Calculated properties

* hexagonal Fe6BSi2 [P-62m], biaxially strained by -1.5% in the (0001) plane: GGA-PBEsol mean atomic volume 10 Å³/atom
* orthorhombic In4Se3 (tetraindium triselenide) [Pnnm]: HSE mean atomic volume 29 Å³/atom
* cadmium metagermanate perovskite: MACE-MPA-0 (machine-learned potential) mean atomic volume 11 Å³/atom; vs experiment: CdGeO3 (C2/c): volume = 12.98 Å³/atom (diffraction)
* V6Ru7 [R-3m], -1.5% uniaxial strain along [0001]: PET-OMat-S (machine-learned potential) mean atomic volume 14 Å³/atom
* tetragonal Lu2Ni8ZnAu [P-4m2]: GGA-PBEsol mean atomic volume 13 Å³/atom
* tetragonal BaPbAl4S8 [P422]: HSE mean atomic volume 24 Å³/atom
* hexagonal Sc3RuIr2Al3 [P-62m]: GGA-PBEsol mean atomic volume 16 Å³/atom
* rhombohedral Mg3Be4STe6 [R3m]: MACE-MPA-0 (machine-learned potential) mean atomic volume 26 Å³/atom
* trigonal W2C (tungsten hemicarbide) [P-31m], uniaxial [0001] strain of +1.6%: GGA-PBEsol mean atomic volume 12 Å³/atom
* Nb3MoSe2Te6 [P3m1], -1% uniaxial strain along [1-100]: rev-vdW-DF2 mean atomic volume 25 Å³/atom
* Ba2CuO3 [Immm]: r²SCAN mean atomic volume 17 Å³/atom
* Mg3YTe4 [Cmmm], +3% biaxial strain in the (001) plane: optPBE-vdW mean atomic volume 29 Å³/atom
* monoclinic C4H9PO4Se [Pc]: rVV10 mean atomic volume 11 Å³/atom
* tetragonal CoNi6Ga [P4/mmm]: r²SCAN mean atomic volume 11 Å³/atom
* L21 Co2MnGa: GGA-PBEsol mean atomic volume 11 Å³/atom
* Cd3PbS2Te2 [Pm]: HSE mean atomic volume 32 Å³/atom
* trigonal Cu3AlGa2Te6 [P31m]: r²SCAN mean atomic volume 28 Å³/atom
* tetragonal Ba7Bi3N2 [I4/mmm]: r²SCAN mean atomic volume 36 Å³/atom
* trigonal AlBNAs [P3m1]: rVV10 mean atomic volume 13 Å³/atom
* Ni4Cu5Sn3 [P3m1]: r²SCAN mean atomic volume 13 Å³/atom
* A15 Mo3Pt, under an applied pressure of 20 GPa: r²SCAN mean atomic volume 15 Å³/atom; vs experiment: Mo3Pt (Pm-3n) at ambient pressure: volume = 15.50 Å³/atom (diffraction)
* cubic Pb2FeH6 [Fm-3m]: GGA-PBEsol mean atomic volume 11 Å³/atom
* trigonal Ba3La6CoCu2 [P-31m]: GGA-PBEsol mean atomic volume 36 Å³/atom
* Cs2ZnSi [Cmcm]: PET-OMat-S (machine-learned potential) mean atomic volume 39 Å³/atom